We ran r2SCAN on rhombohedral UB$_{2}$C in R-3m (wavelength: 633, thickness: 10) and found that its least plasma energy over polarisations is 1.76 eV, its ratio of the second-greatest to the greatest of the three principal plasma energies is 1, its reflectance at 633 nm is 48 %, its plasmonic quality −ε1/ε2 at 633 nm is 0.00, its lightness L* is 73 and its redness a* is 2.

We ran r2SCAN on orthorhombic ZrRh in Pnma and found that its net moment is 0.00 μB per atom.

When NaTlSe2 in I-42d (temperature: 300) is calculated with Boltzmann equation in PET-MAD, on a structure that the potential relaxed and DFT didn't, the share of the lattice thermal conductivity that is tunnelling between modes at 300 K by the Boltzmann equation in a learned potential is 25 %, the share of the heat-carrying phonons' scattering that is by four-phonon collisions at 300 K by the Boltzmann equation in a learned potential is 30 % and the free path beyond which half of the heat is carried at 300 K by the Boltzmann equation in a learned potential is 6.2 nm.

We ran HSE06 on orthorhombic Ag$_{2}$Se in Cmcm and found that its calculated least direct gap is 1.46 eV and its density is 6.65 g/cm³. When Ag2Se (P212121) is measured, the band gap is 0.15 eV. When Ag2Se (naumannite, P212121) is measured, the density is 8.24 g/cm³ (calculated from X-ray cell).

When tetragonal ThSi$_{2}$ in I4$_{1}$/amd is calculated with r2SCAN, the width of the hyperbolic range of photon energy is 0.00 eV, the chroma C* is 8, the lightness L* is 83, the redness a* is 4, the yellowness b* is 7 and the least plasma energy over polarisations is 5.50 eV.

We ran r2SCAN on hexagonal NbOsB in P-62m and found that its net moment is 0.00 μB per atom.

When cubic GaP is calculated with the Wannier-Mott model (on r2SCAN's masses and permittivity), the radius of the exciton by the Wannier-Mott model is 60.3 Å and the binding energy of the exciton by the Wannier-Mott model is 0.013 eV.

When trigonal AgTeSe in P-3m1 is calculated with PBEsol, the net moment is 0.00 μB per atom.